{"compound": "orthorhombic IrCo₂Si₆", "space_group": "Immm, #71", "method": "PBEsol", "density [g/cm³]": 6.611, "mean distance to the nearest neighbour [Å]": 2.320, "lattice constant a [Å]": 3.796, "lattice constant b [Å]": 5.560, "lattice constant c [Å]": 11.39, "mean distance from the Ir site to its 8 nearest neighbours [Å]": 2.447}
{"compound": "trigonal ordered Sc₀.₅Al₀.₅N", "space_group": "P3m1, #156", "method": "PET-OMAD-S+D3(BJ) (machine-learned potential)", "formation energy [eV per atom]": -1.6}
{"compound": "tetragonal CaPbZr₂O₆", "space_group": "P4/mmm, #123", "method": "LDA", "formation energy [eV per atom]": -3.2}
{"compound": "TaNbO4", "space_group": "P21/c", "system": "+1.5% uniaxial strain along [100]", "method": "r²SCAN", "lattice constant a [Å]": 5.816, "lattice constant b [Å]": 4.906, "lattice constant c [Å]": 5.748, "density [g/cm³]": 7.912, "mean distance to the nearest neighbour [Å]": 2.007, "shortest distance from O to its first shell of neighbours [Å]": 2.004}
{"compound": "trigonal Mo₂ReS₆", "space_group": "P3m1, #156", "system": "under 1.5 GPa pressure", "method": "PBE+D3(BJ)", "lattice constant a [Å]": 3.140, "lattice constant c [Å]": 17.56, "density [g/cm³]": 6.319, "mean distance to the nearest neighbour [Å]": 2.393, "shortest distance from Re to its first shell of neighbours [Å]": 2.384, "longest distance from Re to its first shell of neighbours [Å]": 2.399}
{"compound": "monoclinic Ga₄SbP₃As₂", "space_group": "Cm, #8", "system": "(001) biaxial strain, ε = -1%", "method": "SevenNet-0 (machine-learned potential)", "remark": "doubtful: it relaxed to a cell whose proportions differ from the given one's by over 8%", "volume [Å³ per atom]": 23}
{"compound": "monoclinic TiVWGe₆", "space_group": "P2, #3", "system": "uniaxial [010] strain of +2.4%, laterally clamped", "method": "r²SCAN", "density of states within about 0.2 eV of the Fermi level [states/eV per atom]": 0.456}
{"compound": "PbSi5C6", "space_group": "P31m", "method": "WC", "remark": "doubtful", "electron effective mass [electron masses]": 0.38}
{"compound": "Tl4PbTe3", "space_group": "I4/mcm", "system": "+0.75% biaxial strain in the (001) plane", "experiment": "unstrained Tl4PbTe3 (tetragonal, I4/mcm): band gap 0.19 eV (single crystal, ellipsometry / UV-vis diffuse reflectance)", "method": "PBE0", "calculated band gap [eV]": 1.2}
{"compound": "monoclinic AlB₃N₄", "space_group": "Pm, #6", "method": "GFN1-xTB (tight binding)", "volume [Å³ per atom]": 8}
{"compound": "cubic ScN", "system": "(001) biaxial strain, ε = +1%", "experiment": "unstrained ScN (Fm-3m): band gap 0.9 eV", "method": "PBEsol", "calculated band gap [eV]": 0.0}
{"compound": "orthorhombic CaMn₂PbO₆", "space_group": "Amm2, #38", "method": "PBE+U", "largest spin moment on one atom [μB]": 3.150}
{"compound": "cubic Mg₄VN₄", "space_group": "P4̄3m, #215", "system": "(001) biaxial strain, ε = -1.2%", "method": "r²SCAN+rVV10", "magnetic moment [μB per atom]": 0.1}
{"compound": "orthorhombic InGaO₃", "space_group": "Pnma, #62", "experiment": "InGaO3 (β-Ga2O3 type, C2/m): band gap 3.3 eV (approximate)", "method": "PBE", "calculated band gap [eV]": 1.5}
{"compound": "Hf4TiSe10", "system": "sheet, -1% biaxial strain in its plane", "method": "PBEsol", "work function [eV]": 5.2}
{"compound": "orthorhombic In₄P₂AsSb", "space_group": "Amm2, #38", "method": "PBE", "lowest optical phonon at the zone centre (negative if imaginary) [cm⁻¹]": 36.93}